Benchmark for molybdomenite (PbSeO3)

Density: calculated: vdW-DF3-opt2 7 g/cm³; PBE 6.567 g/cm³; optB86b-vdW 6.98 g/cm³; rVV10 6.8 g/cm³; r2SCAN+rVV10 7.14 g/cm³; rev-vdW-DF2 6.959 g/cm³; PBEsol 7.104 g/cm³; HSE06 6.76 g/cm³; r²SCAN 6.95 g/cm³ | experiment: 7 g/cm³ (monoclinic, 298 K); 7.12 g/cm³ (molybdomenite, calculated from X-ray cell)
Volume: calculated: MACE-MPA-0 (machine-learned potential) 17.07 Å³/atom; vdW-DF3-opt2 15.86 Å³/atom; optB88-vdW 16.53 Å³/atom; LDA 14.99 Å³/atom; r²SCAN 15.98 Å³/atom; PET-MAD-S 1.6 (machine-learned potential) 15.95 Å³/atom; PET-OMAD-S (machine-learned potential) 15.63 Å³/atom; SevenNet-l3i5 (machine-learned potential) 17.09 Å³/atom; HSE06 16.42 Å³/atom; PBE 16.9 Å³/atom; PBEsol 15.62 Å³/atom; vdW-DF2 17.95 Å³/atom; rVV10 16.32 Å³/atom; r2SCAN+rVV10 15.54 Å³/atom | experiment: 15.93 Å³/atom (diffraction); 16.00 Å³/atom (diffraction)
Formation energy: calculated: optB88-vdW -1.012 eV/atom; vdW-DF3-opt2 -1.143 eV/atom; LDA -1.286 eV/atom; PBE -1.025 eV/atom; r2SCAN+rVV10 -1.163 eV/atom; MACE-MPA-0 (machine-learned potential) -1.2 eV/atom; PBEsol -1.101 eV/atom; rev-vdW-DF2 -1.169 eV/atom; optB86b-vdW -1.128 eV/atom; vdW-DF2 -1.031 eV/atom; SevenNet-l3i5 (machine-learned potential) -1.043 eV/atom; HSE06 -0.988 eV/atom; r²SCAN -1.117 eV/atom | experiment: -532.08 kJ/mol, or -1.1029 eV/atom (formation enthalpy, single crystal, 298 K, solution calorimetry); -537.6 kJ/mol, or -1.114 eV/atom (formation enthalpy, monoclinic, 298 K)